DFT results

Calculations on a nitrogen-on-oxygen substitution (N_{O}) (6-fold site) in SrRuO3 (monostrontium ruthenate) (space group I4/mcm, #140) (4.17% N) with r2SCAN yield a density of states within about 0.4 eV of the Fermi energy of 0.270 states/eV per atom, a degree of spin polarisation around EF of -78.08 %, a net magnetic moment of the simulation cell (spin only) of 13.01 μB and a largest on-site spin moment of 1.531 μB. With PBE, we obtain for the (010) surface plane of monoclinic caustic soda (10.1 Å film) a calculated Eg^dir of 2.758 eV. Calculations on Pb3SeTe2 (space group P-3m1, #164) with MACE-MPA-0 (machine-learned potential) yield a volume of 34 A^3/atom. With r²SCAN+D3(BJ), we obtain for rocksalt common salt a calculated Eg^dir of 6.005 eV. Experimentally, it has a band gap of 8.97 eV. With PBE, we obtain for Co2FeO4 (space group Fd-3m, #227) a volume of 10 A^3/atom. With PBE, we obtain for Si substituting for P in CuAu-ordered Ga2PAs (space group P-4m2) (under +1% of biaxial strain in the (001) plane, 12.5% Si) an a-axis lattice constant of 4.017 Å, a length of lattice vector c of 5.591 Å, a ⟨d⟩ from the doped site to its 4 NNs of 2.414 Å and a per-atom volume change ΔV/V0 of 0.262 %. With r²SCAN+D4, we obtain for the (110) surface plane of rocksalt magnesium monoxide (6.0 Å film) a CBM depth below vacuum of 2.3 eV. Measurements on MgO (Fm-3m) find an electron affinity of 1 eV. Calculations on beta-PbO (space group Pbcm) with PBE0@PBE yield a calculated Eg^dir of 3.995 eV. Experiment gives PbO (P4/nmm) a smallest direct gap of 2.84 eV (300 K, optical absorption). Calculations on a thin film exposing the (11-20) face of YAlO3 (yttrium monoaluminate) (about 8 Å thick (on the ordered crystal's own axes), with S for the outermost O) with r2SCAN yield a CBM depth below vacuum of 4.2 eV. Calculations on the (010) surface plane of ordered GeS0.2Te0.8 (space group Cm, #8) (8.1 Å film) with PBEsol yield a CBM depth below vacuum of 4.0 eV. Calculations on a neutral carbon-on-tungsten antisite defect (C_{W}) in WSiC2 (space group R3m, #160) (28-atom cell, from the pure elements) with LAK (remark: doubtful: it includes the strain energy of another functional's geometry) yield a defect formation energy of 1.5 eV. Calculations on the (100) surface of SrCu2Sb2 (space group P4/nmm) (6.9 Å film) with PBE yield a surface energy σ of 0.6 J/m^2. With revPBE+D3(BJ), we obtain for a two-dimensional (2D) nanosheet of ordered SbCl1.5I1.5 (space group P31m, #157) (1 layer) (remark: doubtful) a CBM depth below vacuum of 4.1 eV. With r2SCAN, we obtain for an iron-on-aluminum substitution (Fe_{Al}) in ordered In0.5Al0.25Ga0.25P0.5As0.5 (space group Fmm2, #42) (1 in 4) a substitutional energy of 1.9 eV. With r²SCANh, we obtain for ordered Hg0.5Zn0.5Se0.5S0.5 (space group P3m1, #156) a calculated band-gap energy of 0.8 eV. With optB86b-vdW, we obtain for a neutral aluminum monovacancy (V_{Al}) in ordered Sc0.25Al0.75N (space group Pm-3m, #221) (32-atom cell, from the pure elements) (remark: doubtful: it includes the strain energy of another functional's geometry) a defect formation energy of 6.8 eV. With PBEsol, we obtain for NiPdMn2 (space group P4/mmm, #123) a density of states within about 0.2 eV of the Fermi energy of 0.598 states/eV per atom, an average Fermi velocity of 4.329 10⁵ m/s, a degree of spin polarisation around EF of -45.50 % and a largest on-site spin moment of 3.558 μB. With PBE, we obtain for the (10-10) surface plane of ordered Mg0.5Zn0.5Se (space group P6_3mc, #186) (7.2 Å film) a CBM depth below vacuum of 4.1 eV. Calculations on the (110) surface plane of CuLiO (space group I4/mmm, #139) (12.0 Å film) with PET-OMat-S (machine-learned potential) yield a surface energy σ of 0.4 J/m^2. With r²SCAN+D3(BJ), we obtain for a neutral oxygen monovacancy (V_{O}) (site 5 of 6) in alpha-Bi2SeO5 (space group Aem2, #39) (32-atom cell) an average nearest-neighbor outward relaxation at the defect site of -0.190 Å and a max. displacement of host atoms of 0.314 Å. With PBEsol, we obtain for a (001) film of TiAu2 (about 13 Å thick, with Hg for the outermost Au) (remark: doubtful) a net magnetic moment μ of 0.2 μB per atom. With PBE, we obtain for Te substituting for Sb in BaCdSbF (space group P4/nmm) (12.5% Te) an a-axis lattice constant of 4.721 Å, a length of lattice vector c of 9.650 Å, a ⟨d⟩ from the doped site to its 4 NNs of 3.075 Å and a per-atom volume change ΔV/V0 of 0.514 %. With PBEsol, we obtain for a thin film exposing the (101) face of CuAl2 (about 10 Å thick, with Ru for the outermost Cu) a density of states within about 0.2 eV of the Fermi energy of 0.387 states/eV per atom. With PBEsol, we obtain for Sb substituting for P in a sheet of P (5.56% Sb) (remark: doubtful) a CBM depth below vacuum of 4.5 eV.